{"formula": "Ni3HgN", "sg": "Pm-3m", "xc": "PBEsol, at 300 K with vibrations", "vibrationally corrected PBEsol equilibrium volume at 300 K [Å³ per atom]": 11.23}
{"formula": "Al2NiSc", "sg": "Cmcm", "xc": "PBEsol, at 300 K with vibrations", "vibrationally corrected PBEsol equilibrium volume at 300 K [Å³ per atom]": 15.75}
{"formula": "Y5S4", "sg": "R-3m", "xc": "PBEsol, at 300 K with vibrations", "vibrationally corrected PBEsol equilibrium volume at 300 K [Å³ per atom]": 22.19}
{"formula": "AuAg2Y2", "sg": "I4/mmm", "xc": "PBEsol, at 300 K with vibrations", "vibrationally corrected PBEsol equilibrium volume at 300 K [Å³ per atom]": 21.54}
{"formula": "Tl14CaSr", "sg": "P4mm", "xc": "PBEsol, at 300 K with vibrations", "vibrationally corrected PBEsol equilibrium volume at 300 K [Å³ per atom]": 29.09}
{"formula": "beta-GaNi", "xc": "PBEsol, at 300 K with vibrations", "vibrationally corrected PBEsol equilibrium volume at 300 K [Å³ per atom]": 12.06, "experiment": "volume = 12.02 Å³/atom (diffraction)"}
{"formula": "SrLi4P2", "sg": "R-3m", "xc": "PBEsol, at 300 K with vibrations", "vibrationally corrected PBEsol equilibrium volume at 300 K [Å³ per atom]": 17.73}
{"formula": "CdHg2PdLi4", "sg": "I4/mmm", "xc": "PBEsol, at 300 K with vibrations", "vibrationally corrected PBEsol equilibrium volume at 300 K [Å³ per atom]": 16.44}